First-principles data

[MACE-MPA-0 (machine-learned potential)] cubic dimagnesium stannide, at 1 GPa: lowest optical phonon at the zone centre (negative if imaginary) = 197.1 cm⁻¹
[LDA] Bi1 Li2 Na1 (Fm-3m, No. 225): volume = 20 Å³ per atom
[r²SCAN] ordered Sn0.5Si0.5O2 (I-4, No. 82): lattice constant a = 5.251 Å, lattice constant c = 7.780 Å, density = 3.264 g/cm³, mean distance to the nearest neighbour = 1.677 Å, shortest distance from Si to its first shell of neighbours = 1.625 Å, longest distance from Si to its first shell of neighbours = 1.625 Å
[PBE] HfZr2NbN4 (P-6m2) (remark: doubtful: it includes the strain energy of another functional's geometry): formation energy = -1.7 eV per atom
[GW (G0W0@PBE)] gallium(III) arsenide (GaAs), at 1 GPa: computed band gap = 1.1 eV [measured: GaAs (zincblende, F-43m) at ambient pressure: band gap = 1.42 eV (298 K)]
[PBE] ordered Sc0.5In0.5N (P3m1, No. 156): shear modulus (Hill average) = 48.44 GPa, Young's modulus (Hill average) = 129.4 GPa, elastic constant C11 = 214.4 GPa, elastic constant C12 = 111.7 GPa, elastic constant C13 = 95.21 GPa
[PBE] ordered Cd0.25Zn0.75O (P-43m, No. 215) (remark: doubtful: the gap is so narrow that the bands may be inverted): hole mass (harmonic mean over directions) = 0.197 m_e
[PBEsol] layered lithium cobaltate (R-3m, No. 166), (0001)-plane biaxial strain: +1.5%: energy relative to the unstrained cell = 4.355 meV/atom, mean in-plane stress, positive in tension = 6.218 GPa
[PBEsol] rock salt strontium monotelluride (remark: without LO-TO splitting): highest zone-center phonon frequency = 120 cm⁻¹
[MACE-MPA-0 (machine-learned potential)] cubic rhenium(VI) oxide (Pm-3m, No. 221), at 20 GPa: lowest optical phonon at the zone centre (negative if imaginary) = 247.9 cm⁻¹
[PET-OMAD-S (machine-learned potential)] NiAs-type vanadium monophosphide (P6_3/mmc, No. 194): shear modulus (Hill average) = 122.1 GPa, Young's modulus (Hill average) = 295.3 GPa, elastic constant C11 = 238.3 GPa, elastic constant C12 = 86.36 GPa, elastic constant C13 = 141.5 GPa, elastic constant C33 = 383.1 GPa
[LDA] MgCd2S3 (P3m1): volume = 23 Å³ per atom
[PBEsol] Pb1 S3 Ti1 (P4mm, No. 99) (remark: without LO-TO splitting): highest zone-center phonon frequency = 462 cm⁻¹
[PBE] YGaN2 (P-4m2), -1% biaxial strain in the (001) plane: volume = 15 Å³ per atom
[PBEsol] rock-salt ZrN (Fm-3m) (remark: doubtful): electron-phonon coupling constant λ = 0.691 [measured: electron–phonon coupling constant = 0.67]
[PBEsol] Mg3 N1 (P6_322, No. 182): resistivity at 300 K = 62 μΩ cm
[PET-OMAD-S (machine-learned potential)] strontium monosilicide (SrSi) (Cmcm, No. 63): formation energy = -0.5 eV per atom [measured: formation enthalpy = -103.4 kJ/mol (powder, 298 K, Knudsen effusion mass spectrometry and weight loss)]
[PBE] La1 Pb3 (Pm-3m, No. 221), at 8 GPa (remark: doubtful): mean Fermi velocity = 5.533 10⁵ m/s
[MACE-MPA-0 (machine-learned potential)] Cu6 Pt1 Rh1 (P-6m2, No. 187): lowest optical phonon at the zone centre (negative if imaginary) = 71.51 cm⁻¹
[r²SCAN] γ-molybdenum monocarbide (P-6m2, No. 187): density of states within about 0.2 eV of the Fermi level = 0.197 states/eV per atom, mean Fermi velocity = 5.774 10⁵ m/s
[PBEsol] Ba1 Bi2 Mg2 (P-3m1, No. 164): elastic constant C33 = 59.62 GPa, elastic constant C44 = 25.67 GPa, Poisson's ratio (Hill average) = 0.237, longitudinal speed of sound in a polycrystal = 3.296 km/s, transverse speed of sound in a polycrystal = 1.935 km/s, elastic Debye temperature = 198.5 K
[LDA] rhombohedral nickel subsulphide: volume = 12 Å³ per atom [measured: volume = 13.50 Å³/atom (diffraction)]
[PET-MAD-S 1.6 (machine-learned potential)] Ag1 Cu1 Ru1 Ti1 (I-4m2, No. 119): lowest optical phonon at the zone centre (negative if imaginary) = 121.4 cm⁻¹
[r²SCAN] Ti2CS (P63/mmc): density of states within about 0.2 eV of the Fermi level = 0.257 states/eV per atom
[PET-OMat-S (machine-learned potential)] V (Im-3m), +0.5% uniaxial strain along [001]: energy relative to the unstrained cell = 0.139 meV/atom, uniaxial stress, positive in tension = 0.680 GPa
[PBEsol] YGaPb (F-43m): density = 7.646 g/cm³, mean distance to the nearest neighbour = 2.955 Å, lattice constant a = 6.824 Å, mean distance from the Ga site to its 8 nearest neighbours = 2.955 Å
[PBE] B1 lead sulphide, (001)-plane biaxial strain: +3%: volume = 29 Å³ per atom [measured: unstrained PbS (Fm-3m): volume = 26.15 Å³/atom (diffraction)]
[PBEsol] face-centered cubic titanium, at 4 GPa: lattice constant a = 4.012 Å, density = 4.923 g/cm³, mean distance to the nearest neighbour = 2.837 Å, shortest distance from Ti to its first shell of neighbours = 2.837 Å, longest distance from Ti to its first shell of neighbours = 2.837 Å, change in volume = -3.243 % [measured: Ti (fcc, Fm-3m): a = 4.116 Å (film, nanostructure, nanocrystalline, ECR plasma sputtered on NaCl, X-ray and electron diffraction); Ti (α, hcp, P63/mmc) at ambient pressure: density = 4.51 g/cm³ (293 K)]
[HSEsol] half-Heusler ZrCoSb: computed smallest direct gap = 2.553 eV
[PET-OMAD-S (machine-learned potential)] Al4 Ir3 Rh1 (Im-3m, No. 229): bulk modulus = 219 GPa
[PBEsol] Sc2Si (P63/mmc), on the lattice of Sc2Al: resistivity times mean free path, ρλ (along c) = 6.205 10⁻¹⁶ Ω m²
[PET-OMAD-S (machine-learned potential)] ordered Ba0.75Sr0.25Te (Pm-3m, No. 221): bulk modulus = 32 GPa